DFT results

MACE-MPA-0 (machine-learned potential) run on tetragonal Ni₄Cu₃ (space group #139) finished: formation energy = 0.01 eV per atom
MACE-MPA-0 (machine-learned potential) run on Cu2ZnGeTe4 (space group Aem2) finished: volume = 28.7 Å³ per atom
DFT-LDA run on hexagonal ScInS₂ (space group #194), biaxial ε∥ = +0.5%, (101̄0) plane finished: electron effective mass = 0.42 electron masses
hybrid DFT (HSE06) run on rhombohedral BaBiO3 (space group R-3), -2% uniaxial strain along [0001] finished: lattice constant a = 6.209 Å, lattice constant c = 14.63 Å, density = 8.041 g/cm³, mean distance to the nearest neighbour = 2.247 Å, shortest distance from Bi to its first shell of neighbours = 2.107 Å, longest distance from Bi to its first shell of neighbours = 2.301 Å; vs lab value: unstrained BaBiO3 (R-3): a = 6.179, c = 15.039 Å (diffraction); unstrained BaBiO3 (orthorhombic): density 7.88 g/cm³